We ran r2SCAN on AuSnBi in P3m1, No. 156 (remark: doubtful: it includes the strain energy of another functional's geometry) and found that its formation energy per atom is 0.0 eV atom⁻¹. We ran HSE06 on Mg₅RhZn in P4/mmm, No. 123 and found that its formation energy per atom is -0.2 eV atom⁻¹. We ran revTPSS on Zr₂PtS₆ in P3̄m1, No. 164 and found that its calculated smallest direct gap is 1.232 eV. When LiMnSbO in Pmma, No. 51 is calculated with BEEF-vdW, the average volume per atom is 17 A^3/atom. We ran r2SCAN on Ta₃W₂Mo in Cmmm, No. 65 (+0.5% isotropic strain within the (100) plane) and found that its average volume per atom is 17 A^3/atom. We ran N12 on In₂MnZnF₆ in Fm3̄m, No. 225 and found that its maximum local spin moment is 4.515 μ_B. We ran HSEsol on NiPd3InSn in P3m1 and found that its calculated band gap E_g is 0.0 eV. We ran PET-OMAD-S (machine-learned potential) on Hf₂Nb₂WC₅ in R3m, No. 160 (ordered, space group R3m, 30% unlike pairs) and found that its average volume per atom is 11 A^3/atom. We ran mBEEF on WSi₂ in Pnma, No. 62 (+0.8% isotropic strain within the (001) plane) and found that its average DOS within approximately ±0.4 eV of the Fermi level is 0.097 states/eV per atom. We ran HSE06 on CuInS₂ in Fdd2, No. 43 (I4̄ ordering) and found that its calculated band gap E_g is 1.2 eV. As measured, CuInS2 (chalcopyrite) has a band gap of 1.5 eV (direct, rounded value). When cubic perovskite PbVO₃ is calculated with r2SCAN+rVV10, the average volume per atom is 12 A^3/atom. As measured, PbVO3 (P4mm) has a volume of 13.53 Å³/atom (300 K, diffraction). When KAsS₃ in Immm, No. 71 is calculated with HSE06, the calculated smallest direct gap is 2.459 eV. When Mn2Fe3Ga3 in Pmmm is calculated with rMS-RPBEl (remark: doubtful: it includes the strain energy of another functional's geometry), the formation energy per atom is -0.2 eV atom⁻¹. When ordered SnSe₀.₅Te₀.₅ in Cm, No. 8 (+0.5% uniaxial strain parallel to [100]) is calculated with r2SCAN+rVV10, the first-shell Te bond distance (max.) is 3.374 angstrom and the mean transverse strain ε_trans is -0.061 %. When AgCuHgHfS₄ in I4̄, No. 82 is calculated with CAM-B3LYP, the calculated smallest direct gap is 4.612 eV. When YCuO₃ in Pm3̄m, No. 221 is calculated with r2SCAN, the volumetric mass density is 6.317 g/cm³, the mean nearest-neighbour distance is 2.030 angstrom, the length of lattice vector a is 3.749 angstrom and the mean distance d_avg of the 12 nearest atoms from the Y site is 2.651 angstrom. When ScSn₂TaO₆ in Fm3̄m, No. 225 is calculated with HSE06, the strong-absorption onset (α = 10 μm⁻¹) is 3.320 eV, the reflectance (589 nm) is 21.05 %, the index of refraction at 589 nm is 2.696, the k at 589 nm is 0.000, the index of refraction at 193 nm is 2.397 and the k at 193 nm is 2.215. When K5AgAs2 in R-3m (on the lattice of Rb5AgAs2) is calculated with r2SCAN, the polycrystalline shear modulus in the Voigt-Reuss-Hill approximation is 4.98 GPa, the Hill Young's modulus E_H is 13.03 GPa, the stiffness matrix element C11 is 20.19 GPa, the stiffness matrix element C12 is 9.98 GPa and the stiffness matrix element C13 is 1.76 GPa. When KCN in R3m, No. 160 is calculated with r2SCAN, the calculated smallest direct gap is 6.111 eV. We ran LDA on CdAsI in P2₁/m, No. 11 (+3% isotropic strain within the (001) plane) and found that its average volume per atom is 31 A^3/atom. We ran TM on MoCo₂Cu in I4/mmm, No. 139 and found that its formation energy per atom is 0.1 eV atom⁻¹. When CdScPdNi in P4/nmm is calculated with PET-OMat-S (machine-learned potential), the ΔE relative to the F4̄3m configuration is 14.06 meV atom⁻¹. We ran HSE06 on Nb2Co2SiGe in P-4m2 (+2.4% uniaxial strain along [001]) and found that its calculated smallest direct gap is 1.878 eV, its reciprocal of the direction-averaged inverse hole effective mass is 0.575 mₑ, its energy relative to the unstrained structure is 7.440 meV atom⁻¹ and its uniaxial stress (+ tensile, − compressive) is 6.792 GPa. When sphalerite ZnTe is calculated with Stillinger-Weber (force field), the polycrystalline longitudinal elastic wave velocity v_l is 3.712 km s⁻¹, the isotropic aggregate V_S is 1.882 km s⁻¹ and the θ_D^el is 205.8 K. When it is measured, the longitudinal speed of sound is 3.8 km/s (298 K) and the Debye temperature is 225 K (from low-temperature elastic constants, on a single crystal).